{"formula": "ZrTiN₂", "sg": "R-3m", "xc": "r²SCAN+DMFT at 600 K with no U on the anions", "weight of the conductivity under 0.5 eV by DMFT, as a share of the bands' [%]": 96, "daylight transmittance of a 10 nm film by DMFT [%]": 65.2, "solar absorptance of a metal's flat surface by DMFT [%]": 22, "absorption coefficient at 633 nm by DMFT [per μm]": 64.3, "reflectance at 633 nm by DMFT [%]": 84, "paramagnet's gap in DMFT's optics [eV]": 0.0}
{"formula": "anti-rutile dititanium nitride", "xc": "r²SCAN+DMFT at 600 K with no U on the anions", "weight of the conductivity under 0.5 eV by DMFT, as a share of the bands' [%]": 93, "daylight transmittance of a metal's 10 nm film by DMFT [%]": 25, "solar absorptance of a flat surface by DMFT [%]": 46.7, "absorption coefficient at 5000 nm by DMFT [per μm]": 34.3, "reflectance at 5000 nm by DMFT [%]": 90, "paramagnet's gap in DMFT's optics [eV]": 0.0}
{"formula": "GaTi8N4", "sg": "I4/m", "xc": "r²SCAN+DMFT at 600 K with no U on the anions", "weight of the conductivity under 0.5 eV by DMFT, as a share of the bands' [%]": 97, "daylight transmittance of a metal's 10 nm film by DMFT [%]": 26, "solar absorptance of a flat surface by DMFT [%]": 44.7, "absorption coefficient at 5000 nm by DMFT [per μm]": 24.9, "reflectance at 5000 nm by DMFT [%]": 82, "paramagnet's gap in DMFT's optics [eV]": 0.0}
{"formula": "TiMoN₂", "sg": "Pmmn", "xc": "r²SCAN+DMFT at 600 K with no U on the anions", "weight of the conductivity under 0.5 eV by DMFT, as a share of the bands' [%]": 85, "daylight transmittance of a metal's 10 nm film by DMFT [%]": 20, "solar absorptance of a flat surface by DMFT [%]": 53.3, "absorption coefficient at 5000 nm by DMFT [per μm]": 17.6, "reflectance at 5000 nm by DMFT [%]": 79, "paramagnet's gap in DMFT's optics [eV]": 0.0}
{"formula": "ScTi₂N₂", "sg": "Immm", "xc": "r²SCAN+DMFT at 600 K with no U on the anions", "weight of the conductivity under 0.5 eV by DMFT, as a share of the bands' [%]": 93, "daylight transmittance of a metal's 10 nm film by DMFT [%]": 32, "solar absorptance of a flat surface by DMFT [%]": 49.5, "absorption coefficient at 5000 nm by DMFT [per μm]": 35.5, "reflectance at 5000 nm by DMFT [%]": 92, "paramagnet's gap in DMFT's optics [eV]": 0.0}
{"formula": "HfTi₄N₄", "sg": "I4/m", "xc": "r²SCAN+DMFT at 600 K with no U on the anions", "weight of the conductivity under 0.5 eV by DMFT, as a share of the bands' [%]": 94, "daylight transmittance of a metal's 10 nm film by DMFT [%]": 29, "solar absorptance of a flat surface by DMFT [%]": 37, "absorption coefficient at 5000 nm by DMFT [per μm]": 38.8, "reflectance at 5000 nm by DMFT [%]": 91, "paramagnet's gap in DMFT's optics [eV]": 0.0}
{"formula": "AlTi2V2N3", "sg": "P63/mmc", "xc": "r²SCAN+DMFT at 600 K with no U on the anions", "weight of the conductivity under 0.5 eV by DMFT, as a share of the bands' [%]": 80, "daylight transmittance of a metal's 10 nm film by DMFT [%]": 21, "solar absorptance of a flat surface by DMFT [%]": 42.9, "absorption coefficient at 5000 nm by DMFT [per μm]": 20.7, "reflectance at 5000 nm by DMFT [%]": 80, "paramagnet's gap in DMFT's optics [eV]": 0.0}
{"formula": "gamma-trititanium pentoxide", "xc": "r²SCAN+DMFT at 600 K with no U on the anions", "weight of the conductivity under 0.5 eV by DMFT, as a share of the bands' [%]": 82, "daylight transmittance of a metal's 10 nm film by DMFT [%]": 88, "solar absorptance of a flat surface by DMFT [%]": 69.7, "absorption coefficient at 5000 nm by DMFT [per μm]": 20.4, "reflectance at 5000 nm by DMFT [%]": 80, "paramagnet's gap in DMFT's optics [eV]": 0.0, "measured": "Ti3O5 (C2/m): band gap = 0.3 eV (single crystal, 295 K, onset of optical conductivity from polarized reflectivity)"}
{"formula": "Ti3CO2", "sg": "Fddd", "xc": "r²SCAN+DMFT at 600 K with no U on the anions", "weight of the conductivity under 0.5 eV by DMFT, as a share of the bands' [%]": 96, "daylight transmittance of a metal's 10 nm film by DMFT [%]": 44, "solar absorptance of a flat surface by DMFT [%]": 35.5, "absorption coefficient at 5000 nm by DMFT [per μm]": 33.3, "reflectance at 5000 nm by DMFT [%]": 88, "paramagnet's gap in DMFT's optics [eV]": 0.0}
{"formula": "Ti₅N₄", "sg": "I4/m", "xc": "r²SCAN+DMFT at 600 K with no U on the anions", "weight of the conductivity under 0.5 eV by DMFT, as a share of the bands' [%]": 97, "daylight transmittance of a 10 nm film by DMFT [%]": 30.4, "solar absorptance of a metal's flat surface by DMFT [%]": 36, "absorption coefficient at 633 nm by DMFT [per μm]": 81.5, "reflectance at 633 nm by DMFT [%]": 69, "paramagnet's gap in DMFT's optics [eV]": 0.0}
{"formula": "CaNbN₂", "sg": "R-3m", "xc": "r²SCAN+DMFT at 600 K with no U on the anions", "weight of the conductivity under 0.5 eV by DMFT, as a share of the bands' [%]": 94, "daylight transmittance of a 10 nm film by DMFT [%]": 56, "solar absorptance of a metal's flat surface by DMFT [%]": 56, "absorption coefficient at 633 nm by DMFT [per μm]": 14.0, "reflectance at 633 nm by DMFT [%]": 22, "paramagnet's gap in DMFT's optics [eV]": 0.0}
{"formula": "MgTi₃N₄", "sg": "Cmmm", "xc": "r²SCAN+DMFT at 600 K with no U on the anions", "weight of the conductivity under 0.5 eV by DMFT, as a share of the bands' [%]": 90, "daylight transmittance of a metal's 10 nm film by DMFT [%]": 75, "solar absorptance of a flat surface by DMFT [%]": 49.7, "absorption coefficient at 5000 nm by DMFT [per μm]": 50.4, "reflectance at 5000 nm by DMFT [%]": 96, "paramagnet's gap in DMFT's optics [eV]": 0.0}
{"formula": "HfTi₅N₆", "sg": "C2/m", "xc": "r²SCAN+DMFT at 600 K with no U on the anions", "weight of the conductivity under 0.5 eV by DMFT, as a share of the bands' [%]": 91, "daylight transmittance of a metal's 10 nm film by DMFT [%]": 71, "solar absorptance of a flat surface by DMFT [%]": 26.4, "absorption coefficient at 5000 nm by DMFT [per μm]": 66.8, "reflectance at 5000 nm by DMFT [%]": 96, "paramagnet's gap in DMFT's optics [eV]": 0.0}
{"formula": "Ti₂GeN", "sg": "P6₃/mmc", "xc": "r²SCAN+DMFT at 600 K with no U on the anions", "weight of the conductivity under 0.5 eV by DMFT, as a share of the bands' [%]": 96, "daylight transmittance of a metal's 10 nm film by DMFT [%]": 26, "solar absorptance of a flat surface by DMFT [%]": 39.2, "absorption coefficient at 5000 nm by DMFT [per μm]": 48.5, "reflectance at 5000 nm by DMFT [%]": 93, "paramagnet's gap in DMFT's optics [eV]": 0.0}
{"formula": "ScTi₄N₆", "sg": "Cmcm", "xc": "r²SCAN+DMFT at 600 K with no U on the anions", "weight of the conductivity under 0.5 eV by DMFT, as a share of the bands' [%]": 95, "daylight transmittance of a metal's 10 nm film by DMFT [%]": 63, "solar absorptance of a flat surface by DMFT [%]": 67.4, "absorption coefficient at 5000 nm by DMFT [per μm]": 22.0, "reflectance at 5000 nm by DMFT [%]": 71, "paramagnet's gap in DMFT's optics [eV]": 0.0}
{"formula": "distrontium iridium tetroxide (Sr₂IrO₄)", "sg": "I4/mmm", "xc": "r²SCAN+DMFT at 600 K with no U on the anions", "weight of the conductivity under 0.5 eV by DMFT, as a share of the bands' [%]": 85, "daylight transmittance of a 10 nm film by DMFT [%]": 87, "solar absorptance of a metal's flat surface by DMFT [%]": 74, "absorption coefficient at 633 nm by DMFT [per μm]": 3.9, "reflectance at 633 nm by DMFT [%]": 11, "paramagnet's gap in DMFT's optics [eV]": 0.0, "measured": "Sr2IrO4 (layered perovskite, K2NiF4 type, I41/acd): band gap = 0.7 eV (77 K, scanning tunnelling spectroscopy)"}